Computed values

BEEF-vdW predicts that La₃GeSe₂ (space group C2/m, monoclinic) has an electronic DOS in a window of about ±0.4 eV centered on the Fermi energy of 0.457 states/eV per atom.
r2SCAN+D3(BJ) predicts that Ga₄Al₃N₅AsP (space group Cm, monoclinic) has an electronic DOS in a window of about ±0.4 eV centered on the Fermi energy of 0.052 states/eV per atom.
HSE predicts that Y₂Ru₄Ge₂AsP (space group Amm2, orthorhombic) has an electronic DOS in a window of about ±0.4 eV centered on the Fermi energy of 0.276 states/eV per atom, a Hill-averaged shear modulus GH of 92.20 GPa, a Young's modulus (Voigt–Reuss–Hill average) of 232.1 GPa, a highest phonon frequency at q = 0 for the cell used in the calculation of 389.1 cm-1, a ν_VRH of 0.259 and a longitudinal wave speed cL in a polycrystal of 5.875 km/s.
GGA-PBEsol gives Zr₃As₄ (space group I4̄3d, cubic) an electronic DOS in a window of about ±0.4 eV centered on the Fermi energy of 0.263 states/eV per atom, a Hill-averaged shear modulus GH of 69.91 GPa, a Young's modulus (Voigt–Reuss–Hill average) of 177.1 GPa, an elastic stiffness coefficient c11 of 228.3 GPa, an elastic stiffness coefficient c12 of 75.85 GPa and an elastic stiffness coefficient c44 of 65.98 GPa.
rev-vdW-DF2 gives HfZr₂As₄ (space group I4̄2d, tetragonal) an electronic DOS in a window of about ±0.4 eV centered on the Fermi energy of 0.251 states/eV per atom.
GGA-PBEsol gives FePt₃ (space group P4/mmm, tetragonal) an electronic DOS in a window of about ±0.4 eV centered on the Fermi energy of 0.928 states/eV per atom and a maximum spin magnetic moment on a single atom of 3.296 μB. In experiments on FePt3 (Cu3Au type, Pm-3m), the ordered moment is 3.3 μB (for Fe, atomically ordered, neutron diffraction).
HSEsol predicts that TaNb₂Au₆In₃ (space group Cmmm, orthorhombic) has an electronic DOS in a window of about ±0.4 eV centered on the Fermi energy of 0.336 states/eV per atom.
GGA-PBEsol gives V3GaN (space group Cmcm) an electronic DOS in a window of about ±0.4 eV centered on the Fermi energy of 0.782 states/eV per atom and a highest phonon frequency at q = 0 for the cell used in the calculation of 658.7 cm-1.
HSE gives Ba₃SrGa₄Si₄ (space group P6̄m2, hexagonal) an electronic DOS in a window of about ±0.4 eV centered on the Fermi energy of 0.356 states/eV per atom.
OFR2 gives NbTaSi (space group I4/mmm, tetragonal) an electronic DOS in a window of about ±0.4 eV centered on the Fermi energy of 0.538 states/eV per atom.
revTPSS predicts that MgFeO4 (space group Pnc2) has an electronic DOS in a window of about ±0.4 eV centered on the Fermi energy of 0.172 states/eV per atom, a spin polarization P close to the Fermi level of 19.23 % and a maximum spin magnetic moment on a single atom of 1.970 μB.
r2SCAN+SOC gives TaAl2 (space group P4/mmm) an electronic DOS in a window of about ±0.4 eV centered on the Fermi energy of 0.572 states/eV per atom.
HISS+SOC gives Ba₆NaCd₂In₃ (space group Immm, orthorhombic) (+2% biaxial strain parallel to (010), zero out-of-plane strain) an electronic DOS in a window of about ±0.4 eV centered on the Fermi energy of 0.726 states/eV per atom, an E_strained − E_unstrained of 4.497 meV/atom and an average of the two in-plane principal stresses (tension taken as positive) of 0.826 GPa.
LAK gives La₂CuZnN (space group P4/mmm, tetragonal) an electronic DOS in a window of about ±0.4 eV centered on the Fermi energy of 0.550 states/eV per atom.
HISS gives Ba₂MgCd₃Ge₄ (space group C222, orthorhombic) an electronic DOS in a window of about ±0.4 eV centered on the Fermi energy of 0.204 states/eV per atom and a mixing energy relative to BaMg₂Ge₂ and BaCd₂Ge₂ in the I4/mmm structure of -6.829 meV/atom.
r²SCAN gives Li (space group Im-3m) an electronic DOS in a window of about ±0.4 eV centered on the Fermi energy of 0.446 states/eV per atom, a direction-averaged Drude plasma frequency of 6.952 eV and a ρ × λ (directional average) of 9.691 10⁻¹⁶ Ω m². In experiments on it, the plasma energy is 6.4 eV (Drude fit to optical data).
AM05 predicts that La₃AlC (space group Pm3̄m, cubic) has an electronic DOS in a window of about ±0.4 eV centered on the Fermi energy of 0.813 states/eV per atom.
BEEF-vdW gives CaPd₂Sn (space group C2/m, monoclinic) an electronic DOS in a window of about ±0.4 eV centered on the Fermi energy of 0.481 states/eV per atom.
MS-B86bl predicts that Ti6Mo2Cu3Ni (space group I4mm) has an electronic DOS in a window of about ±0.4 eV centered on the Fermi energy of 1.074 states/eV per atom.
GGA-PBEsol gives W₂NbCN₂ (space group Imm2, orthorhombic) an electronic DOS in a window of about ±0.4 eV centered on the Fermi energy of 0.348 states/eV per atom, a Hill-averaged shear modulus GH of 150.3 GPa, a Young's modulus (Voigt–Reuss–Hill average) of 391.0 GPa, a ν_VRH of 0.300, a longitudinal wave speed cL in a polycrystal of 6.464 km/s and a polycrystalline shear wave velocity of 3.454 km/s.
GGA-PBEsol gives Sr₂SnSiGe (space group Pm, monoclinic) an electronic DOS in a window of about ±0.4 eV centered on the Fermi energy of 0.398 states/eV per atom, a highest phonon frequency at q = 0 for the cell used in the calculation of 342.9 cm-1 and a mixing energy relative to Sr₂SnGe₂ and Sr₂SnSi₂ in the Cmmm structure of 3.036 meV/atom.
LDA (VWN) predicts that AlB2-type VB₂ (space group P6/mmm, hexagonal) has an electronic DOS in a window of about ±0.4 eV centered on the Fermi energy of 0.403 states/eV per atom.
HSE predicts that LuTi2Ga4 (space group I4/mmm) has an electronic DOS in a window of about ±0.4 eV centered on the Fermi energy of 0.514 states/eV per atom.
GGA-PBEsol predicts that AuInSn (space group Pmn2₁, orthorhombic) has an electronic DOS in a window of about ±0.4 eV centered on the Fermi energy of 0.403 states/eV per atom, a Hill-averaged shear modulus GH of 17.65 GPa, a Young's modulus (Voigt–Reuss–Hill average) of 48.59 GPa, a direction-averaged Drude plasma frequency of 5.940 eV, a ρ × λ (directional average) of 13.01 10⁻¹⁶ Ω m² and a ν_VRH of 0.377.
r²SCAN gives Nb₃CuAu₂Zn₆ (space group Cmmm, orthorhombic) an electronic DOS in a window of about ±0.4 eV centered on the Fermi energy of 0.379 states/eV per atom, a highest phonon frequency at q = 0 for the cell used in the calculation of 235.4 cm-1 and a mixing energy relative to NbCuZn₂ and NbAuZn₂ in the P4/mmm structure of -5.349 meV/atom.
HSE gives K2TiH5 (space group P4/mmm) (remark: doubtful: the run may have ended in a false, metastable or unconverged electronic or spin state) an electronic DOS in a window of about ±0.4 eV centered on the Fermi energy of 0.327 states/eV per atom and a maximum spin magnetic moment on a single atom of 0.522 μB.
optB88-vdW predicts that C40 VSi₂ has an electronic DOS in a window of about ±0.4 eV centered on the Fermi energy of 0.469 states/eV per atom.
r2SCAN+rVV10 gives Sc₆Ag₄AlIn (space group I4/mmm, tetragonal) an electronic DOS in a window of about ±0.4 eV centered on the Fermi energy of 0.730 states/eV per atom.
LDA predicts that Cu₁₀InSn (space group C2/m, monoclinic) (-2.4% biaxial strain parallel to (010), zero out-of-plane strain) (remark: doubtful) has an electronic DOS in a window of about ±0.4 eV centered on the Fermi energy of 0.268 states/eV per atom.
GGA-PBEsol predicts that Mg₃Cu₃S₄Te₂ (space group P3m1, trigonal) (under 1 GPa pressure) has an electronic DOS in a window of about ±0.4 eV centered on the Fermi energy of 0.534 states/eV per atom.
optB88-vdW gives AuAl (space group P4/nmm, tetragonal) an electronic DOS in a window of about ±0.4 eV centered on the Fermi energy of 0.278 states/eV per atom.
GGA-PBEsol gives GeSi₁₁C₂ (space group R3m, rhombohedral) (under uniaxial strain of -2.4% in the [0001] direction) an electronic DOS in a window of about ±0.4 eV centered on the Fermi energy of 0.118 states/eV per atom, an E_strained − E_unstrained of 6.904 meV/atom and a uniaxial stress (tension positive) of -5.302 GPa.